Simulation summary

Crystal	Symmetry	Case	Method	Remark	Result	expt.
SnSi5	Imm2	-	r²SCAN	-	unit-cell edge length a 3.968 Å; b-axis lattice constant 11.91 Å; c 5.635 Å; density ρ 3.233 g/cm^3; mean nearest-neighbor separation 2.387 Å; smallest separation between two non-hydrogen atoms 2.352 Å	-
β-MgPd3	Pm-3m	(111) surface, film 4.5 angstroms in thickness	WC	doubtful: it includes the strain energy of another functional's geometry	surface energy per unit area 1.50 J m-2	-
PtAg3Cu4	R3m	(11-20) surface, 4.1 Å film	DFT-LDA	doubtful	mean density of states in a window of roughly ±0.2 eV centred on EF 0.431 states/eV per atom	-
BaGeO3	P212121	(001) surface, film 12.8 angstroms in thickness	LAK	-	VBM depth below vacuum 5.47 eV	-
Mg2SnO2Se2	Cm	-	DFT-LDA	-	mean atomic volume 20.4 Å³/atom	-
KH2PO3Te	Cm	As_P defect, 1-in-4 replacement	MS2	-	theoretical largest energy gap near the Fermi level 2.518 eV; theoretical ε(lowest unoccupied) − ε(highest occupied) 2.518 eV	-
IrO2	P42/mnm	neutral B_i defect, 24-atom simulation cell	DFT-LDA	-	mean density of states in a window of roughly ±0.4 eV centred on EF 0.397 states/eV per atom	-
3R-MoS2	R3m	sheet, 2 layers	HSE06@PBE	doubtful	VBM depth below vacuum 5.63 eV	MoS2 (2H monolayer, P63/mmc): ionisation energy = 6.02 eV (monolayer, UPS)
ZrO2	P42/nmc	(100) surface, 9.0 Å film	GGA-PBEsol	-	VBM depth below vacuum 5.15 eV	-
HgSO4	Pmn21	(100) surface, 13.1 Å film	HSEsol	-	electron affinity 5.56 eV	-
ZrPtSi	F-43m	neutral Li_i defect, 24-atom simulation cell	GGA-PBE	doubtful	total magnetization of the cell 0.435 Bohr magnetons; maximum local spin moment 0.049 Bohr magnetons	-
galena (PbS)	Fm-3m	neutral Pb vacancy, 32-atom cell, Pb-rich	GGA-PBEsol	-	defect formation energy 2.40 eV	-
Bi2Te3	-	neutral Bi_Te defect (6-fold site) in a sheet, 35-atom simulation cell	GGA-PBEsol	doubtful	total magnetization of the cell 0.500 Bohr magnetons; maximum local spin moment 0.209 Bohr magnetons	-
BaWO4	I41/amd	(110) surface, 8.5 Å film	HSE06@PBE	-	theoretical lowest direct bandgap 6.087 eV	-
awaruite (FeNi3)	-	(111) surface, film 8.1 angstroms in thickness	GGA-PBEsol	doubtful	spin polarization near EF -66.38 %	-
GaAl3N3P	P3m1	-	GGA-PBE	-	Debye temperature from elastic wave velocities 633.2 K	-
NbSe2	-	Bi_Nb defect in a sheet, doped with 25% bismuth	GGA-PBE	-	work function Φ 5.51 eV	-
Si7Ge3CSn3	Cm	-	GGA-PBE	-	mean density of states in a window of roughly ±0.4 eV centred on EF 0.067 states/eV per atom	-
In2GaP2Bi	P3m1	Ge_Bi defect, 1-in-4 replacement	GGA-PBEsol	doubtful	energy of substitution -0.27 eV	-
Bi2TaSbO8	Immm	-	r²SCAN	doubtful: it includes the strain energy of another functional's geometry	formation energy referenced to the Cmmm phases of BiSbO4 and BiTaO4 17.37 meV per atom	-
diamond-cubic Ge	Fd-3m	(110) surface, 4.0 Å film with H-terminated surfaces	GGA-PBE	-	electron affinity 3.24 eV	-
TaIrS4	Pmn21	-	PET-OMat-S+D3(BJ) (machine-learned potential)	-	min. optical phonon freq. at Γ (imag. as negative) 21.24 cm^-1	-
Mg4SnSi3N8	P3m1	-	GGA-PBEsol	-	bulk modulus B 146 GPa	-
BiSbS3	Cm	neutral V_S defect (next to 2 Sb), 30-atom cell, μi = μi(pure element)	SevenNet-0+D3(BJ) (machine-learned potential)	-	defect formation energy 0.77 eV	-
GaAlP2	P-4m2	neutral Ga vacancy, 32-atom cell, from the pure elements	GGA-PBEsol	-	defect formation energy 4.65 eV	-
Ni6CuAgAl8	Cmmm	-	DFT-LDA	-	mean density of states in a window of roughly ±0.4 eV centred on EF 0.316 states/eV per atom	-
Mg2Hf3O8	P63mc	Cu_Mg defect (4-fold site), 1-in-4 replacement	GGA-PBEsol	-	energy of substitution 5.40 eV	-
NbMoS4	C2/m	2D sheet, number of layers: 1	GGA-PBE	doubtful: it includes the strain energy of another functional's geometry	ΔEf -1.01 eV atom⁻¹	-
SiSSe	P3m1	2D sheet, number of layers: 1	HSE	doubtful	electron affinity 4.99 eV	-
Cs3CoF6	Fm-3m	(110) surface, film 10.2 angstroms in thickness	GGA-PBE	not the ground state; doubtful: the run may have ended in a false, metastable or unconverged electronic or spin state	net magnetic moment μ 0.40 Bohr magnetons per atom	-
Mg2GeSiO6	R3	Ga_Mg defect (site 2 of 2), 1-in-8 replacement	GGA-PBEsol	-	total magnetization of the cell 0.924 Bohr magnetons	-
NbWB2	Amm2	(010) surface, 9.6 Å film	GGA-PBE	-	mean density of states in a window of roughly ±0.2 eV centred on EF 0.553 states/eV per atom	-